Computed values

According to GGA-PBEsol, SrOs2O6 (P-31m) has an a-axis length of 5.296 Å, a c-axis length of 5.092 Å, a calculated density of 7.572 g/cm³ and an average nearest-neighbor distance of 2.008 Å. According to r²SCAN, HfZr2N (C2) (uniaxial strain ε = +0.5% along [100]) has an a-axis length of 5.637 Å, a cell length b of 9.769 Å, a c-axis length of 5.240 Å, a calculated density of 8.631 g/cm³, an average nearest-neighbor distance of 2.251 Å and a d_min(Hf–first shell) of 2.235 Å. According to HSE, Ca2MoO5 (C2) (at a pressure of 3 GPa) has an a-axis length of 10.33 Å, a cell length b of 4.280 Å, a c-axis length of 6.385 Å, a calculated density of 3.651 g/cm³, an average nearest-neighbor distance of 1.932 Å and a d_min(Ca–first shell) of 2.239 Å. At the r²SCAN level, Zr2As2TeSe (Imm2) shows an a-axis length of 3.702 Å, a cell length b of 5.348 Å, a c-axis length of 13.27 Å, a calculated density of 6.814 g/cm³, an average nearest-neighbor distance of 2.749 Å and an As–neighbour distance averaged over the 6 closest atoms of 2.790 Å. According to HSE, ordered Cd0.25Zn0.75Se (P-4m2) ((110) plane strained biaxially by +0.75%) has an a-axis length of 4.092 Å, a c-axis length of 11.78 Å, a calculated density of 5.255 g/cm³, an average nearest-neighbor distance of 2.502 Å, a d_min(Se–first shell) of 2.480 Å and a first-shell Se bond distance (max.) of 2.641 Å. At the r²SCAN level, BeZn5SSe5 (Pm) shows an a-axis length of 6.778 Å, a cell length b of 3.917 Å, a c-axis length of 9.603 Å, a calculated density of 4.968 g/cm³, an average nearest-neighbor distance of 2.347 Å and a ∠(a, c) of the conventional cell of 90.22 degrees. According to r²SCAN, ThTlInF6 (P-6) ((0001) plane strained biaxially by +1.5%) has an a-axis length of 6.956 Å, a c-axis length of 3.813 Å, a calculated density of 6.913 g/cm³, an average nearest-neighbor distance of 2.454 Å, a d_min(In–first shell) of 2.767 Å and a first-shell In bond distance (max.) of 3.045 Å. According to r²SCAN, SnGeSi2O8 (Cmm2) has an a-axis length of 6.121 Å, a cell length b of 6.263 Å, a c-axis length of 5.744 Å, a calculated density of 5.664 g/cm³ and an average nearest-neighbor distance of 1.812 Å. At the r²SCAN level, ZrCoNiSi2 (I-4m2) (uniaxial strain ε = +2% along [001]) shows an a-axis length of 3.735 Å, a c-axis length of 9.782 Å, a calculated density of 6.449 g/cm³, an average nearest-neighbor distance of 2.381 Å, a d_min(Ni–first shell) of 2.252 Å and a first-shell Ni bond distance (max.) of 2.252 Å. At the r²SCAN level, Ti3Ta2NbMn3Ru3 (Cmm2) shows an a-axis length of 4.328 Å, a cell length b of 12.98 Å, a c-axis length of 6.123 Å, a calculated density of 10.29 g/cm³ and an average nearest-neighbor distance of 2.626 Å. According to r²SCAN, SrV2O6 (C2/m) (+2.4% biaxial strain in the (010) plane) has an a-axis length of 9.519 Å, a cell length b of 3.619 Å, a c-axis length of 7.573 Å, a calculated density of 3.853 g/cm³, an average nearest-neighbor distance of 1.797 Å and a first-shell Sr bond distance (max.) of 2.519 Å. According to r²SCAN, LaAgSi (I4_1md) ((001) plane strained biaxially by -2.4%) has an a-axis length of 4.220 Å, a c-axis length of 15.57 Å, a calculated density of 6.586 g/cm³, an average nearest-neighbor distance of 2.741 Å, a d_min(La–first shell) of 3.235 Å and a first-shell La bond distance (max.) of 3.381 Å. At the r²SCAN level, InAlPAs (Pmm2) shows an a-axis length of 4.071 Å, a cell length b of 4.098 Å, a c-axis length of 5.792 Å, a calculated density of 4.257 g/cm³, an average nearest-neighbor distance of 2.455 Å and a d_min(P–first shell) of 2.403 Å. At the r²SCAN level, θ-Al2O3 ((001) plane strained biaxially by +1%) shows an a-axis length of 11.93 Å, a cell length b of 2.939 Å, a c-axis length of 5.596 Å, a calculated density of 3.562 g/cm³, an average nearest-neighbor distance of 1.790 Å and a d_min(Al–first shell) of 1.755 Å. Experiment gives Al2O3 (C2/m) a = 11.86, c = 5.63 Å (powder, X-ray diffraction, on the paper's own axes). Experiment gives unstrained Al2O3 (θ, monoclinic, C2/m) a density of 3.56 g/cm³. According to r²SCAN, Mg3AgCu2 (P4/mmm) has an a-axis length of 3.162 Å, a c-axis length of 9.692 Å, a calculated density of 5.276 g/cm³ and an average nearest-neighbor distance of 2.733 Å. According to r²SCAN, MgTiF6 (C2/m) has an a-axis length of 9.220 Å, a cell length b of 5.437 Å, a c-axis length of 5.320 Å, a calculated density of 2.838 g/cm³, an average nearest-neighbor distance of 1.882 Å and a ∠(a, c) of the conventional cell of 125.2 degrees. According to r²SCAN, Cd2Sn2AsSb3 (C2) has an a-axis length of 14.21 Å, a cell length b of 6.483 Å, a c-axis length of 6.445 Å, a calculated density of 5.637 g/cm³, an average nearest-neighbor distance of 2.721 Å and a ∠(a, c) of the conventional cell of 116.4 degrees. According to r²SCAN, Ba2Rh2Zn (R-3m) has an a-axis length of 4.512 Å, a c-axis length of 28.24 Å, a calculated density of 5.462 g/cm³, an average nearest-neighbor distance of 2.660 Å, a d_min(Rh–first shell) of 2.611 Å and a first-shell Rh bond distance (max.) of 2.734 Å. According to r²SCAN, CaPdCuGe2 (I-4m2) has an a-axis length of 4.222 Å, a c-axis length of 10.14 Å, a calculated density of 6.527 g/cm³ and an average nearest-neighbor distance of 2.626 Å. According to r²SCAN, Cd2Hg2ZnSe5 (Cm) ((001) plane strained biaxially by +1.5%) has an a-axis length of 14.40 Å, a cell length b of 4.336 Å, a c-axis length of 10.46 Å, a calculated density of 6.427 g/cm³, an average nearest-neighbor distance of 2.589 Å and a d_min(Cd–first shell) of 2.654 Å. According to r²SCAN, MnFe2ZnN (P4/mmm) ((110) plane strained biaxially by +2%) has an a-axis length of 3.782 Å, a c-axis length of 4.098 Å, a calculated density of 6.972 g/cm³, an average nearest-neighbor distance of 2.070 Å, a d_min(N–first shell) of 1.891 Å and a strain component in the direction normal to (110) of -1.376 %. At the r²SCAN level, BaYAg4 (C2/m) shows an a-axis length of 9.153 Å, a calculated density of 7.076 g/cm³, an average nearest-neighbor distance of 2.933 Å and an Ag–neighbour distance averaged over the 3 closest atoms of 2.790 Å. At the HSE level, Rb2AuCl (Cmcm) shows an a-axis length of 4.783 Å, a cell length b of 26.32 Å, a c-axis length of 4.832 Å, a calculated density of 4.405 g/cm³, an average nearest-neighbor distance of 3.199 Å and a d_min(Au–first shell) of 3.009 Å. At the r²SCAN level, GaAl2P2As (I-4m2) (uniaxial strain ε = +3% along [110]) shows an a-axis length of 3.955 Å, a c-axis length of 16.44 Å, a calculated density of 3.368 g/cm³, an average nearest-neighbor distance of 2.395 Å, a d_min(P–first shell) of 2.384 Å and a first-shell P bond distance (max.) of 2.391 Å. At the r²SCAN level, Y2Pt2Sn (Immm) shows an a-axis length of 4.535 Å, a cell length b of 5.764 Å, a c-axis length of 8.396 Å, a calculated density of 10.39 g/cm³ and an average nearest-neighbor distance of 2.787 Å. According to r²SCAN, CsK3AuCl3 (Pm-3m) has an a-axis length of 6.629 Å, a calculated density of 3.156 g/cm³, an average nearest-neighbor distance of 3.314 Å, a d_min(Cl–first shell) of 3.314 Å and a first-shell Cl bond distance (max.) of 3.314 Å. At the r²SCAN level, ordered Mg0.75Cd0.25O (Pmmm) (uniaxial strain ε = -0.75% along [100]) shows an a-axis length of 3.037 Å, a cell length b of 4.391 Å, a c-axis length of 6.212 Å, a calculated density of 4.997 g/cm³, an average nearest-neighbor distance of 2.118 Å and a d_min(Mg–first shell) of 2.057 Å. According to r²SCAN, SrCuO2 (Cmcm) ((010) plane strained biaxially by -1%) has an a-axis length of 3.561 Å, a cell length b of 16.23 Å, a c-axis length of 3.892 Å, a calculated density of 5.409 g/cm³, an average nearest-neighbor distance of 2.045 Å and a d_min(O–first shell) of 1.891 Å. In experiments on SrCuO2 (orthorhombic, zigzag Cu-O chains, Cmcm), a = 3.574, b = 16.332, c = 3.911 Å (powder X-ray diffraction, on the paper's own axes). In experiments on unstrained SrCuO2 (Cmcm), the density is 5.32 g/cm³ (single crystal, X-ray density). At the HSE level, Ba3CaSe4 (Cmmm) shows an a-axis length of 9.163 Å, a cell length b of 12.95 Å, a c-axis length of 4.580 Å, a calculated density of 4.693 g/cm³, an average nearest-neighbor distance of 3.184 Å and a Ba–neighbour distance averaged over the 6 closest atoms of 3.276 Å. At the HSE level, LiFe2IO6 (R3) shows an a-axis length of 5.359 Å, a c-axis length of 13.87 Å, a calculated density of 4.931 g/cm³ and an average nearest-neighbor distance of 1.933 Å. According to r²SCAN, rock-salt AlN has an a-axis length of 4.034 Å, a calculated density of 4.148 g/cm³, an average nearest-neighbor distance of 2.017 Å, a d_min(Al–first shell) of 2.017 Å and a first-shell Al bond distance (max.) of 2.017 Å. When it is measured, a = 4.043 Å (rock salt (B1)). When AlN (point group 6mm, P63mc) is measured, the density is 3.26 g/cm³. According to HSE, Ga2AlAsSe3 (Cm) has an a-axis length of 13.13 Å, a cell length b of 3.898 Å, a c-axis length of 6.860 Å, a calculated density of 4.580 g/cm³, an average nearest-neighbor distance of 2.391 Å and a ∠(a, c) of the conventional cell of 98.84 degrees.